DFT results

With TM, we obtain for Mn substituting for Sc (site 2 of 2) in Sc2PbHfO6 in R3, no. 146 (on 1 of 8 sublattice sites) (remark: doubtful: it includes the strain energy of another functional's geometry) a substitution energy of 5.54 eV.
With MACE-MPA-0 (machine-learned potential), we obtain for orthorhombic NaBF4 a volume per atom of 12.8 Å³/atom. Experiment gives NaBF4 (Cmcm) a volume of 12.11 Å³/atom (diffraction).
With r2SCAN, we obtain for a (0 0 1) slab of anticotunnite Mg2Si (thickness t = 16.0 Å) a mean NN distance of 2.682 Å, a slab thickness between the outermost nuclei of 14.15 Å and a minimum interatomic distance of 2.636 Å.
Calculations on B1 InAs with PBEsol yield an a-axis length of 5.648 Å.
Calculations on AuGeAs2 in I-42d with r2SCAN yield a D(E) averaged from about 0.4 eV below to about 0.4 eV above E_F of 0.404 states/eV per atom.
Calculations on Sc3Cu2AgSe6 in P-31m with mBJ yield a m_h* (harmonic average over directions) of 0.379 m₀.
Calculations on Ag2CdGeTe2S2 in C2, no. 5 with r²SCAN+D3(BJ) (remark: doubtful: it includes the strain energy of another functional's geometry) yield a mixing enthalpy with respect to I-4 Ag2CdGeTe4 and I-4 Ag2CdGeS4 of 31.54 meV atom⁻¹.
Calculations on Sn substituting for Si in sillimanite (Al2SiO5) (on 1 of 4 sublattice sites) with LDA yield a theoretical maximum gap around the Fermi energy of 3.733 eV and a theoretical electronic gap between occupied and empty levels of 3.733 eV. In experiments on undoped Al2SiO5 (Pnma), the band gap is 9.1 eV (single crystal, XPS valence edge plus core-level electron energy loss onset).
Calculations on Co3Ni4 in I4/mmm, no. 139 with LDA yield a D(E) averaged from about 0.4 eV below to about 0.4 eV above E_F of 1.315 states/eV per atom, a spin polarisation of the electronic states near the Fermi level of -54.76 % and a largest on-site spin moment of 1.633 Bohr magnetons.
Calculations on P substituting for S in CaPd3S4 in Pm-3n (1 in 16) with CAM-B3LYP yield a theoretical maximum gap around the Fermi energy of 2.047 eV, a theoretical electronic gap between occupied and empty levels of 2.047 eV, a M_tot per cell of 1 Bohr magnetons and a largest on-site spin moment of 0.460 Bohr magnetons.
With AM05, we obtain for Au substituting for Ir in IrGe4 in P3_121, no. 152 (on 1 of 6 sublattice sites) (remark: doubtful: it includes the strain energy of another functional's geometry) a substitution energy of 1.53 eV.
With HSE03, we obtain for a free-standing 2D crystal of HfPt2S3Se3 in Cm, no. 8 (number of layers: 3) a theoretical VBM–CBM gap of 0.81 eV.
With r²SCAN+D3(BJ), we obtain for CaS2C2O6F6 in R-3, no. 148 (remark: doubtful) a m_h* (harmonic average over directions) of 6.429 m₀.
With r2SCAN, we obtain for ordered Sn0.125Ge0.25Si0.625 in Pm, no. 6 an a-axis length of 6.905 Å, a b-axis lattice constant of 3.982 Å and a lattice parameter c of 6.917 Å.
With r2SCAN, we obtain for a (1 0 0) slab of TiFe2Co5 in I4/mmm, no. 139 (thickness t = 5.8 Å) (remark: doubtful) a net magnetization of 1.67 μ_B/atom.
With mTASK, we obtain for a (1 0 0) slab of BaPd2Sn2 in P4/nmm, no. 129 (thickness t = 9.5 Å) a work function Φ of 3.15 eV.
With MGGAC, we obtain for a sheet of TeSe2 in R-3m (5 layers) a VBM depth below vacuum of 5.84 eV.
Calculations on Nb substituting for Ge in LiNbO3-type ZnGeO3 in R3c (1 in 8) with PBEsol (remark: doubtful) yield a M_tot per cell of 0.481 Bohr magnetons and a largest on-site spin moment of 0.196 Bohr magnetons.
Calculations on a neutral Co-site vacancy in Ti3CoPd2 in P4/mmm, no. 123 (periodic cell with 24 atoms) with AM05 yield a D(E) averaged from about 0.4 eV below to about 0.4 eV above E_F of 1.197 states/eV per atom and a largest on-site spin moment of 0.006 Bohr magnetons.
With HSE06, we obtain for NaCdAs in F-43m, no. 216 (remark: doubtful: it includes the strain energy of another functional's geometry) an E_f of -0.43 eV/atom.
With mBEEF, we obtain for Ag2InSnTe4 in I-42m, no. 121 a D(E) averaged from about 0.4 eV below to about 0.4 eV above E_F of 0.270 states/eV per atom.
Calculations on Ga substituting for Pt (site 1 of 3) in Pt5Ni4Cu in P4/mmm, no. 123 (x_Ga = 20%) with HSE06 yield a D(E) averaged from about 0.4 eV below to about 0.4 eV above E_F of 0.369 states/eV per atom, a spin polarisation of the electronic states near the Fermi level of -27.29 %, a M_tot per cell of 3.844 Bohr magnetons and a largest on-site spin moment of 1.284 Bohr magnetons.
With PET-OMAD-S (machine-learned potential), we obtain for a (0 1 0) slab of Sr2CdSb2 in Cmc2_1, no. 36 (thickness t = 8.8 Å) a surface energy σ of 0.54 J/m².
With SCAN, we obtain for a (1 1 0) slab of GeTe2 in I-42d, no. 122 (thickness t = 6.2 Å) (remark: doubtful: it includes the strain energy of another functional's geometry) a surface energy σ of 0.26 J/m².